According to PET-MAD-S 1.6 (machine-learned potential), Hg3Cd3Se2Te4 (Pmm2) has a V/N of 33.2 Å³ per atom.
According to DFT (r2SCAN), Al3 Ni2 V1 (P4/mmm) has a V/N of 12.5 Å³ per atom.
At the rev-vdW-DF2 level, Hf1 Te2 (C2/m) shows a V/N of 30.3 Å³ per atom.
According to DFT (PBEsol), LuTaO4 (I41/a) has a V/N of 11.7 Å³ per atom. Experiment gives LuTaO4 (P2/c) a volume of 11.92 Å³/atom (diffraction).
At the r2SCAN+D3(BJ) level, Cd2 Hg1 Se2 Te1 (P3m1) shows a V/N of 30.5 Å³ per atom.
According to r2SCAN+D3(BJ)-ATM, In2 S3 (Cmc2₁) has a V/N of 24.0 Å³ per atom. Experiment gives In2 S3 (R-3c) a volume of 21.83 Å³/atom (diffraction).
At the MACE-MPA-0 (machine-learned potential) level, Au1 Pd1 V1 (I4mm) shows a V/N of 15.6 Å³ per atom.
At the PET-OMat-S (machine-learned potential) level, NiMoB (P4/nbm) shows a V/N of 10.6 Å³ per atom.
At the MACE-MPA-0 (machine-learned potential) level, Cu2 K1 Na1 Te2 (P3̄m1) shows a V/N of 27.4 Å³ per atom.
According to DFT (PBEsol), Hf1 N5 Ti2 V2 (I4/mmm) has a V/N of 9.5 Å³ per atom.
According to HSE06+D3, H1 Se2 Ta1 (R3m) has a V/N of 16.9 Å³ per atom.
According to hybrid DFT (HSE06), Ga1 In3 S8 Sr2 (P222) has a V/N of 25.8 Å³ per atom.